First-principles data

formula, space group, case, theory, remark, result, experiment
Sn2S3Se, -, "sheet, +1% biaxial strain in its plane", DFT (PBEsol), -, ΔE vs. the undeformed cell 2.017 meV atom⁻¹; mean in-plane 2D stress (positive = tensile) 0.849 N/m, -
PtOS, "P3m1, trigonal", -, DFT (PBE), -, theoretical minimum direct band gap 1.213 eV, -
SnSiO4, "Cmmm, orthorhombic", -, r2SCAN meta-GGA, -, cell volume per atom 10 A^3/atom, -
NbVSe4, "P21/c, monoclinic", spin-restricted, DFT (PBEsol), -, theoretical E_g 0.0 eV, -
La2K2SiC3O12, "Pm, monoclinic", "(001) biaxial strain, ε = +2.25%", PET-OMat-S (machine-learned potential), -, cell volume per atom 15 A^3/atom, -
Ga3InAs4, "P-43m, cubic", -, GFN1-xTB (tight binding), -, cell volume per atom 24 A^3/atom, -
CdPbSe2, "Cm, monoclinic", -, r2SCAN+rVV10, -, heat of formation -0.5 eV per atom, -
thallium tetrachlorozincate (Tl2ZnCl4), "P21, monoclinic", in the Tl2ZnBr4 lattice, DFT (PBE), -, theoretical E_g 3.9 eV, -
Pb2Si3, Cm, on the lattice of Sn2Si3, DFT (PBE), doubtful, density of states within about 0.2 eV of the Fermi energy 0.052 states/eV per atom, -
MoWS2Se2, "P-6m2, hexagonal", "(0001) biaxial strain, ε = -3%", HSE06@PBE, -, theoretical minimum direct band gap 1.984 eV, "MoWS2Se2 (alloy, P63/mmc): optical gap = 1.74 eV (nanostructure, UV-Vis absorbance)"
CuAl, P4/mmm, on the lattice of TiAl, DFT (PBEsol), -, nearest-neighbor distance averaged over all atoms 2.796 Å; average of the 12 shortest interatomic distances from the Cu site 2.814 Å, -
TiMoGeSi3, C2, -0.75% biaxial strain in the (001) plane, RPBE, -, density of states within about 0.2 eV of the Fermi energy 0.426 states/eV per atom; ΔE vs. the undeformed cell 1.367 meV atom⁻¹; ⟨σ_∥⟩ (tension positive) -2.058 GPa, -
Cd3Ni7Sr2O14, "C2/m, monoclinic", -, PBE+U, -, cell volume per atom 12 A^3/atom, -
MnMgTe2, "P-4m2, tetragonal", -, r2SCAN+rVV10, -, highest spin magnetic moment among all atomic sites 4.361 μ_B, -
Fe2PtNi, Cmmm, -1% biaxial strain in the (010) plane, MACE-MPA-0 (machine-learned potential), -, ΔE vs. the undeformed cell 1.786 meV atom⁻¹; ⟨σ_∥⟩ (tension positive) -2.266 GPa, -
HfZrO4, R-3m, -, r2SCAN meta-GGA, -, cell volume per atom 11 A^3/atom, -